Within HSE06@PBE, HgMg₂SeTe₂ in P3m1 (-1.2% biaxial strain parallel to (0001)) is found to have a calculated direct band gap of 1.175 eV.
Within r2SCAN meta-GGA, CsCl-type LaZn in Pm3̄m is found to have a cell volume per atom of 26.4 A^3/atom. Measurements on LaZn (Pm-3m) find a volume of 26.37 Å³/atom (diffraction).
cubic KSnI₃ (at 6 GPa) was studied in DFT-LDA (remark: doubtful: the k-mesh, or the interpolation on it, may be too coarse), where its frequency of the lowest Γ-point optical mode (negative values denote imaginary frequencies) equals -44.06 cm⁻¹.
In₂PBr in Pmn2₁ was studied in r²SCAN+rVV10, where its calculated bandgap energy equals 0.39 eV.
Nb₂MoRu₉ in P4/mmm (at 4 GPa) was studied in r2SCAN meta-GGA, where its average DOS within approximately ±0.4 eV of the Fermi level equals 0.974 states/eV per atom.
Within r²SCAN+D3(BJ), SnI4 in P-43m is found to have a cell volume per atom of 46.6 A^3/atom. Experiment gives SnI4 (Pa-3) a volume of 46.07 Å³/atom (diffraction).
Li₂AgSn in F4̄3m (at 10 GPa) was studied in PBEsol+D3(BJ), where its average DOS within approximately ±0.2 eV of the Fermi level equals 0.218 states/eV per atom and its Fermi-surface average of vF equals 11.32 10⁵ m/s.
TiVO4 in Cmmm was studied in BLYP, where its ΔEf equals -2.87 eV/atom.
Within DFT (PBE), Ni₃Cu₃Al₂ in P4̄m2 (-1.5% biaxial (110) strain at constant perpendicular cell length) is found to have an average DOS within approximately ±0.2 eV of the Fermi level of 0.326 states/eV per atom.
Within MACE-MPA-0 (machine-learned potential), MnFeNi in Imm2 (+2.4% biaxial strain parallel to (001)) is found to have a strain energy per atom of 11.16 meV/atom and an average in-plane normal stress (+ tensile, − compressive) of 6.328 GPa.
Within SCAN, Au₂In₂SnSb in P4̄m2 (remark: doubtful: it includes the strain energy of another functional's geometry) is found to have a ΔEf of -0.22 eV/atom.
Within GFN1-xTB (tight binding), 3C-SiC in F4̄3m (-0.5% biaxial strain parallel to (001)) is found to have a calculated direct band gap of 3.835 eV. In the lab, unstrained SiC (cubic, F-43m) shows a smallest direct gap of 6.0 eV (300 K).
Within PBE+D2, CoCuAl in P3m1 is found to have a net spin moment of 0.41 μB per atom.
Within DFT (PBEsol), Cd₆S₂Se₃Te in P3m1 is found to have a density of 5.452 g/cc, a ⟨dNN⟩ of 2.599 angstrom, a lattice constant a of 4.289 angstrom, a unit-cell parameter c of 21.09 angstrom and a mean bond length between the Cd site and its 4 nearest neighbours of 2.633 angstrom.
Ti₃Mo₃C₂N₄ in P3̄m1 was studied in vdW-DF-C09, where its average DOS within approximately ±0.4 eV of the Fermi level equals 0.457 states/eV per atom.
NiCu₂Li in P4/mmm was studied in DFT (PBEsol), where its cell volume per atom equals 11.1 A^3/atom.
Within MACE-MPA-0 (machine-learned potential), Sn₂HfTiO₆ in Amm2 is found to have a ΔEf of -2.56 eV/atom.
PdRuCo8 in P2/m (-3% biaxial strain in the (010) plane) was studied in DFT (PBEsol), where its average DOS within approximately ±0.2 eV of the Fermi level equals 1.287 states/eV per atom, its spin polarization near the Fermi level equals -30.58 %, its maximum spin magnetic moment on a single atom equals 1.703 μB and its average in-plane normal stress (+ tensile, − compressive) equals -13.88 GPa.
Within r2SCAN meta-GGA, CaGa₂ in P6₃/mmc (+2% biaxial strain parallel to (0001)) (remark: doubtful) is found to have a strain energy per atom of 7.168 meV/atom.
Within DFT (PBEsol), Y₂In₂AlN₅ in R3̄m (+1% biaxial strain parallel to (0001)) is found to have a calculated bandgap energy of 1.36 eV.
Within DFT (PBE), HfO2 in P42/nmc (at 4 GPa) is found to have a lattice constant a of 3.570 angstrom, a unit-cell parameter c of 5.171 angstrom, a density of 10.61 g/cc, a ⟨dNN⟩ of 2.062 angstrom, a minimum first-shell coordination distance d_min of Hf of 2.062 angstrom and a longest Hf–X distance (X = first-shell neighbor) of 2.062 angstrom. Experimentally, HfO2 (tetragonal, P42/nmc) at ambient pressure has a density of 10 g/cm³ (high-temperature form).
Within DFT (PBE), D023 HfAl₃ is found to have an average DOS within approximately ±0.2 eV of the Fermi level of 0.292 states/eV per atom.
LaPdGa₂ in Cmmm was studied in DFT (PBE), where its lattice constant a equals 4.335 angstrom, its unit-cell edge length b equals 18.49 angstrom, its unit-cell parameter c equals 4.340 angstrom, its density equals 7.345 g/cc and its ⟨dNN⟩ equals 2.735 angstrom.
CdPt₂ in Fd3̄m was studied in PET-OMAD-S (machine-learned potential), where its ΔEf equals -0.17 eV/atom.